Calculated properties

When hexagonal Ti4InAlN2 in P-6m2, hexagonal is calculated with PET-OMAD-S (machine-learned potential), the bulk modulus is 142 GPa.

When Zr4AlN3 in P63/mmc is calculated with DFT-PBEsol, the volume is 13.9 Å³ per atom.

When cubic Ba2TiSnO6 in Fm-3m, cubic is calculated with DFT-PBE, the volume is 14.1 Å³ per atom.

We ran DFT-PBEsol on orthorhombic TaWO5 in Amm2, orthorhombic (+3% biaxial strain in the (100) plane) and found that its lattice constant a is 3.820 Å, its lattice constant b is 3.934 Å, its lattice constant c is 13.32 Å, its density is 7.383 g/cm³, its mean distance to the nearest neighbour is 1.949 Å and its shortest distance from O to its first shell of neighbours is 1.910 Å.

We ran DFT-PBE on ScVSi2 in Pmma (at 2.5 GPa) and found that its longest distance from V to its first shell of neighbours is 2.603 Å and its change in volume is -2.057 %.

We ran PBE0@PBE on zircon-type yttrium arsenate (+0.8% uniaxial strain along [100]) and found that its theoretical smallest direct gap is 6.389 eV.

We ran DFT-PBE on monoclinic Cd5ZnSSe5 in Cm, monoclinic and found that its theoretical band gap is 0.59 eV.

When anatase hafnium oxide is calculated with DFT-PBE, the static dielectric constant is 13.4. As measured, HfO2 (phase not stated) has a static permittivity of 25 (bulk value).

When tetragonal Na2MnCoAs2 in P-4m2, tetragonal is calculated with DFT-PBE (remark: doubtful), the density of states within about 0.2 eV of the Fermi level is 0.642 states/eV per atom, the spin polarisation near the Fermi level is -2.70 % and the largest spin moment on one atom is 2.329 μB.

When rhombohedral TlBiSeTe in R3m, rhombohedral (-1% biaxial strain in the (0001) plane) is calculated with PET-MAD-S 1.6 (machine-learned potential), the volume is 32.8 Å³ per atom.

We ran PBE0 on cubic cesium germanium iodide and found that its theoretical band gap is 1.58 eV. Experiment gives CsGeI3 (R3m) a band gap of 1.63 eV.

When calcium oxide (CaO) (+3% biaxial strain in the (001) plane) is calculated with DFT-PBE, the density is 3.147 g/cm³, the mean distance to the nearest neighbour is 2.382 Å, the shortest distance from Ca to its first shell of neighbours is 2.382 Å, the longest distance from Ca to its first shell of neighbours is 2.492 Å and the strain normal to the (001) plane is -1.563 %. Experiment gives unstrained CaO (Fm-3m) a density of 3.3 g/cm³ (298 K).

When rhombohedral Mo2CrN3 in R32, rhombohedral is calculated with DFT-PBE (remark: doubtful: it includes the strain energy of another functional's geometry), the energy relative to the R-3 order is 8.462 meV/atom.

We ran DFT-PBE on cubic WRhCd2 in Fm-3m, cubic and found that its volume is 17.4 Å³ per atom.

When rhombohedral TaNbCN in R3m, rhombohedral is calculated with DFT-PBEsol, the density of states within about 0.2 eV of the Fermi level is 0.299 states/eV per atom and the mean Fermi velocity is 7.788 10⁵ m/s.

When orthorhombic RhCu in Pmma, orthorhombic (+2.4% uniaxial strain along [010], other dimensions held) is calculated with DFT-PBE, the mean distance to the nearest neighbour is 2.617 Å, the shortest distance from Cu to its first shell of neighbours is 2.610 Å and the longest distance from Cu to its first shell of neighbours is 2.750 Å.

We ran PBE+D3 on cubic LuIn3 in Pm-3m, cubic (-1.2% biaxial strain in the (001) plane) and found that its density of states within about 0.2 eV of the Fermi level is 0.412 states/eV per atom, its energy relative to the unstrained cell is 1.698 meV/atom and its mean in-plane stress, positive in tension is -1.221 GPa.

We ran DFT-r2SCAN on an atomically thin sheet of WAsBr (+0.5% biaxial strain in its plane) (remark: without LO-TO splitting) and found that its highest zone-center phonon frequency is 278 cm⁻¹.

We ran WC on tetragonal Li2VSe2 in P-4m2, tetragonal (remark: doubtful: it includes the strain energy of another functional's geometry) and found that its formation energy is -0.82 eV per atom.

We ran DFT-PBE on TiWO5 in Amm2 (remark: doubtful: it includes the strain energy of another functional's geometry) and found that its formation energy is -2.40 eV per atom.

When ScAlN2 in P4/mmm (+2% uniaxial strain along [100]) is calculated with PET-OMat-S (machine-learned potential), the energy relative to the unstrained cell is 4.920 meV/atom and the uniaxial stress, positive in tension is 7.719 GPa.

When cubic Fe3Ag in Pm-3m, cubic is calculated with DFT-PBEsol, the net magnetic moment is 1.88 μB per atom.

We ran DFT-PBE on rhombohedral Zn2SnGeO6 in R3, rhombohedral (-1.5% biaxial strain in the (10-10) plane) and found that its volume is 10.6 Å³ per atom.

We ran DFT-PBEsol on PbHfO3 in P4mm and found that its density is 10.28 g/cm³, its mean distance to the nearest neighbour is 2.134 Å, its lattice constant a is 4.097 Å, its lattice constant c is 4.172 Å and its mean distance from the Hf site to its 5 nearest neighbours is 2.048 Å.